Computed values

PBEsol gives CrInTe4 (#10) (-3% uniaxial strain parallel to [010]) a total magnetic moment per atom of 0.00 Bohr magnetons per atom.

r2SCAN predicts that VPd3 (#194) (+1.5% equibiaxial strain in (0001), other strain components zero) has a total magnetic moment per atom of 0.39 Bohr magnetons per atom.

PBEsol predicts that Mn6FeInO2 (#225) (-3.6% equibiaxial strain in (001), other strain components zero) has a total magnetic moment per atom of 1.80 Bohr magnetons per atom.

r2SCAN predicts that Ba3RuFe2O9 (#164) has a total magnetic moment per atom of 0.77 Bohr magnetons per atom.

HSEsol gives MnNi3Co (#107) a total magnetic moment per atom of 1.65 Bohr magnetons per atom.

PBEsol predicts that Ir7Ni3 (C2/m) (+0.75% biaxial strain in the (001) plane) (remark: doubtful) has a total magnetic moment per atom of 0.12 Bohr magnetons per atom.

PBEsol predicts that Nb2CrFe3 (#194) has a total magnetic moment per atom of 0.28 Bohr magnetons per atom.

BEEF-vdW predicts that MgMnRu2 (#166) (-1.5% (0001) biaxial strain) has a total magnetic moment per atom of 0.00 Bohr magnetons per atom.

SOGGA predicts that RuCo2NiRhAl5 (Amm2) has a total magnetic moment per atom of 0.02 Bohr magnetons per atom.

OFR2 gives RbIrBiO6 (P312) a total magnetic moment per atom of 0.13 Bohr magnetons per atom.

HSE06 gives CaMg6Pr (#187) a total magnetic moment per atom of 0.38 Bohr magnetons per atom.

optB86b-vdW+U gives KGdTe2 (#166) a total magnetic moment per atom of 1.75 Bohr magnetons per atom.

PBEsol predicts that pyrochlore Lu2V2O7 (Fd-3m) has a total magnetic moment per atom of 0.18 Bohr magnetons per atom. Experimentally, it has a net moment of 0.176 μB/atom (at 5 K, by magnetisation measurements, on a polycrystal).

v2-sregTM predicts that V2Sn3S3Se7 (#156) has a total magnetic moment per atom of 0.14 Bohr magnetons per atom.

r2SCAN predicts that MgCdCo2Ni2In2 (P-4m2) (at 2 GPa) has a total magnetic moment per atom of 0.35 Bohr magnetons per atom.

PBEsol+SOC gives Co3CuAl4 (#47) a total magnetic moment per atom of 0.10 Bohr magnetons per atom.

optB88-vdW predicts that VW3Se5Te3 (P3m1) has a total magnetic moment per atom of 0.07 Bohr magnetons per atom.

LDA predicts that Co5Si3 (#65) has a total magnetic moment per atom of 0.00 Bohr magnetons per atom.

SOGGA predicts that MnNi5Ga6 (#71) (remark: not the ground state) has a total magnetic moment per atom of 0.16 Bohr magnetons per atom.

MS1 predicts that Mn6ZnSnN2 (#123) has a total magnetic moment per atom of 1.88 Bohr magnetons per atom.

PBEsol gives Li2FeAlO4 (#31) a total magnetic moment per atom of 0.62 Bohr magnetons per atom.

r²SCAN+SOC gives MnBO3 (R-3c) a total magnetic moment per atom of 0.80 Bohr magnetons per atom.

PBEsol gives Ni2Co7 (#71) (constrained to the Ni2Cu7 lattice) a total magnetic moment per atom of 1.44 Bohr magnetons per atom.

OFR2 gives MnCo7 (#139) a total magnetic moment per atom of 1.93 Bohr magnetons per atom.

r2SCAN gives Tl2Co2Ga2O9 (#55) a total magnetic moment per atom of 0.01 Bohr magnetons per atom.

HSE06 predicts that Ba3Mn2O5 (Immm) (on the lattice of Ba3Cu2O5) has a total magnetic moment per atom of 0.69 Bohr magnetons per atom.

HSE06 gives Ca2CuAgNiO2S2 (#119) (remark: doubtful: the run may have ended in a false, metastable or unconverged electronic or spin state) a total magnetic moment per atom of 0.00 Bohr magnetons per atom.

LDA predicts that Mn3FeAl4 (#123) has a total magnetic moment per atom of 0.72 Bohr magnetons per atom.

HSE06 gives Rb2LiCrH6 (P-3m1) a total magnetic moment per atom of 0.30 Bohr magnetons per atom.

PBEsol predicts that RuZrVN2 (R3m) (on the lattice of RuZrNbN2) has a total magnetic moment per atom of 0.22 Bohr magnetons per atom.

WC predicts that Sc4FeCo (#123) has a total magnetic moment per atom of 0.11 Bohr magnetons per atom.

r2SCAN predicts that YMn3Ni2 (P6/mmm) (remark: not the ground state) has a total magnetic moment per atom of 1.84 Bohr magnetons per atom.